DFT results

Formula; Space group; Case; Method; Volume [Å³/atom]; experiment
indium aluminum selenide (In2AlSe4); P-42c; -; r²SCAN; 29.1; -
alpha-perfluoromethane; -; under 2 GPa; rVV10; 11.0; CF4 (C2/c) at ambient pressure: volume = 13.32 Å³/atom (diffraction)
barium calcium silver arsenide (BaCaAg2As2); P-3m1; under uniaxial strain of -1.5% in the [11-20] direction; PBEsol; 23.9; -
lanthanum yttrium oxide (LaY2O4); Cmcm; -; SevenNet-0 (machine-learned potential); 15.2; -